Calculated properties

At the r²SCAN level, SrEuBe2Si2 (P-3m1) shows an elastic shear modulus of 55.7 GPa and an elastic modulus (E) of 129 GPa.

At the HSE06 level, TlCu3S2 (R-3m) shows a magnetization M of 0.00 μB per atom.

At the r2SCAN+rVV10 level, BiCuOTe (P4/nmm) shows a calculated bandgap energy of 0.09 eV. Measurements on it find a band gap of 0.4 eV (approximate value).

According to r2SCANh, HgGeTeO6 (P312) has a calculated bandgap energy of 2.24 eV.

At the PBE level, TaRh2B2 (P3_1) (no spin) shows a calculated bandgap energy of 0.00 eV.

According to optB86b-vdW, Pb2CdF6 (I4/mmm) has a mean atomic volume of 15.9 Å^3/atom.

According to r²SCAN, Li3BO3 (R3c) has a density ρ of 2.26 g/cc, a signed distance to the hull of all other phases (positive above) of 33 meV per atom and a cohesive energy of the solid of 5.17 eV per atom.

According to r²SCAN, Zr2BiAs (P63/mmc) has a magnetization M of 0.00 μB per atom.

According to r²SCAN, Mg4Mn2As2Te3 (I-4m2) has a calculated bandgap energy of 1.21 eV.

At the HSE06 level, CsRbMgGe4 (F-43m) shows a calculated smallest direct band-gap energy Eg,dir of 1.59 eV.

At the HSE06 level, LiHfPdGa (F-43m) shows a calculated bandgap energy of 1.08 eV.

According to HSE06, Sr2NiWO6 (I4/m) has a calculated smallest direct band-gap energy Eg,dir of 4.29 eV. In experiments on Sr2NiWO6 (I4/m), the band gap is 3.17 eV (powder, diffuse reflectance).

At the HSE06 level, La2NiCoO6 (P21/c) shows a calculated bandgap energy of 1.69 eV.

At the r²SCAN level, FeNbO4 (I4_1md) shows a largest local moment of 3.87 Bohr magnetons, a μ0M of 0.00 T and an energy advantage of parallel spin alignment over the best alternative arrangement of -122 meV per magnetic atom.

At the r²SCAN level, La2PdPtGe6 (P4mm) shows a density ρ of 8.30 g/cc, a signed distance to the hull of all other phases (positive above) of 6 meV per atom, a cohesive energy of the solid of 4.84 eV per atom and a D(EF) of 0.23 per eV per atom.

According to HSE06, TlAlO3 (Pnma) has a mean atomic volume of 10.2 Å^3/atom.